| compound | space group | case | functional | remark | result | expt. |
|---|---|---|---|---|---|---|
| Ga3Al5As8 | R3m | - | PET-OMAD-S (machine-learned potential) | - | energy of formation -0.38 eV per atom | - |
| tetragonal Ir$_4$Nb | I4/m, no. 87 | - | r2SCAN meta-GGA | - | energy of formation -0.38 eV per atom | - |
| trigonal Be$_6$O$_5$Te | P31m, no. 157 | - | DFT (PBEsol) | - | mean electronic relative permittivity 4.590; long-wavelength refractive index (mean over directions) 2.143; birefringence (extraordinary less ordinary index) 0.009 | - |
| LaScGa2 | Cmmm | - | HSE06 hybrid DFT | - | density of states within about 0.4 eV of the Fermi level 0.453 states/eV per atom | - |
| kesterite AgCuS$_4$SnZn | - | - | DFT-LDA | doubtful: it includes the strain energy of another functional's geometry | energy of mixing from Cu2ZnSnS4 and Ag2ZnSnS4 in the I-4 structure 7.287 meV/atom | - |
| monoclinic BiSbSe$_2$Te | P2$_1$/m, no. 11 | at 3 GPa | r2SCAN+D3(BJ) | without LO-TO splitting | top optical phonon 194 cm⁻¹ | BiSbSe2Te (alloy, R-3m) at ambient pressure: highest zone-centre phonon 186.6 cm⁻¹ (5 K, Raman) |
| gamma-iron disilicide | - | +1.2% biaxial strain in the (001) plane | DFT-LDA | - | volume 12.6 Å³ per atom | unstrained FeSi2 (P4/mmm): volume 12.88 Å³/atom (diffraction) |
| cubic niobium monoxide | Pm$\bar{3}$m, no. 221 | +3% biaxial strain in the (110) plane | r2SCAN meta-GGA | - | density of states within about 0.2 eV of the Fermi level 0.376 states/eV per atom; energy relative to the unstrained cell 32.65 meV/atom; mean in-plane stress, positive in tension 13.37 GPa | - |
| tetragonal AgCuHf$_4$ | P4/mmm, no. 123 | - | HSE06 hybrid DFT | - | volume 19.9 Å³ per atom | - |
| rhombohedral F$_6$FeIn | R$\bar{3}$, no. 148 | - | DFT-LDA | not the ground state | net moment 0.62 μB per atom | - |
| Nb2MoRu | P4/mmm | - | vdW-DF2 | - | volume 17.4 Å³ per atom | - |
| trigonal Al$_2$CaGe$_2$O$_8$ | P$\bar{3}$, no. 147 | - | RPA@r2SCAN | - | energy of formation -2.73 eV per atom | - |
| TaNO | C2/m | - | SevenNet-0+D3(BJ) (machine-learned potential) | - | energy of formation -1.95 eV per atom | - |
| trigonal ClGaHg | P3m1, no. 156 | - | vdW-DF-cx | - | volume 26.9 Å³ per atom | - |
| Al2Tl2SSe3 | P3m1 | -3% biaxial strain in the (0001) plane, other dimensions held | r2SCAN meta-GGA | without LO-TO splitting | top optical phonon 418 cm⁻¹ | - |
| LiNbO3-type lithium tantalate | - | +1.6% biaxial strain in the (10-10) plane, other dimensions held | r2SCAN meta-GGA | - | mean distance to the nearest neighbour 1.943 Å; shortest distance from O to its first shell of neighbours 1.907 Å; longest distance from O to its first shell of neighbours 2.303 Å | - |
| cubic aluminum vanadate | F$\bar{4}$3m, no. 216 | - | r2SCAN-L | - | mean electron mass 3.59 electron masses | - |
| tetragonal Br$_5$ClCs$_2$Li$_4$ | I$\bar{4}$2m, no. 121 | at 1.5 GPa | r2SCAN meta-GGA | - | lowest optical phonon at the zone centre (negative if imaginary) 55.66 cm⁻¹ | - |
| rhombohedral BaGaPdSr | R3m, no. 160 | at 4 GPa | r2SCAN meta-GGA | - | lattice constant a 4.377 Å; lattice constant c 22.53 Å; density 5.344 g/cm³; mean distance to the nearest neighbour 2.887 Å; shortest distance from Ga to its first shell of neighbours 2.527 Å; longest distance from Ga to its first shell of neighbours 2.527 Å | - |
| orthorhombic MgNiO$_2$ | Pmmm, no. 47 | -3% uniaxial strain along [001] | mBJ | - | largest spin moment on one atom 1.717 μB | - |
| monoclinic Al$_2$As$_2$In$_2$PSb | Pm, no. 6 | - | MS1 | - | volume 26.6 Å³ per atom | - |
| chalcostibite copper antimony disulfide | - | - | PET-OMat-S (machine-learned potential) | - | volume 21.2 Å³ per atom | volume 20.70 Å³/atom (diffraction) |
| hexagonal HLuSe | P$\bar{6}$m2, no. 187 | - | r2SCAN meta-GGA | - | mean electronic relative permittivity 8.208; long-wavelength refractive index (mean over directions) 2.865 | - |
| V3Re | P4/mmm | - | mBEEF | - | density of states within about 0.2 eV of the Fermi level 0.840 states/eV per atom; mean Fermi velocity 4.855 10⁵ m/s | - |
| Nb3V2Cr | Cmmm | +3.6% biaxial strain in the (001) plane | DFT (PBEsol) | - | volume 15.5 Å³ per atom | - |
| rhombohedral Ge$_5$Pb$_3$ | R3m, no. 160 | - | PET-MAD-S 1.6 (machine-learned potential) | without LO-TO splitting | top optical phonon 276 cm⁻¹ | - |
| trigonal platinum monoboride | P$\bar{3}$m1, no. 164 | - | DFT-LDA | - | volume 11.2 Å³ per atom | PtB (P63/mmc): volume 9.91 Å³/atom (diffraction) |
| monoclinic HfMg$_2$O$_4$ | C2/m, no. 12 | -1.5% biaxial strain in the (100) plane | DFT (PBEsol) | - | lowest optical phonon at the zone centre (negative if imaginary) 146.6 cm⁻¹; mean electronic relative permittivity 3.449; long-wavelength refractive index (mean over directions) 1.857 | - |
| cubic Ga$_4$N$_3$P | P$\bar{4}$3m, no. 215 | - | r2SCANh | - | theoretical band gap 0.69 eV | - |
| orthorhombic Si$_3$Y$_2$ | Fdd2, no. 43 | on the lattice of Sc2Si3 | vdW-DF-cx | - | density of states within about 0.2 eV of the Fermi level 0.340 states/eV per atom | - |
| rhombohedral Al$_5$As$_3$N$_2$ | R3m, no. 160 | - | r2SCAN meta-GGA | - | energy of formation -0.57 eV per atom | - |
| hexagonal PPdZr | P$\bar{6}$2m, no. 189 | - | PET-OMat-S (machine-learned potential) | - | shear modulus (Hill average) 66.62 GPa; Young's modulus (Hill average) 174.7 GPa; elastic constant C11 229.4 GPa; elastic constant C12 102.2 GPa; elastic constant C13 126.2 GPa; elastic constant C33 217.7 GPa | - |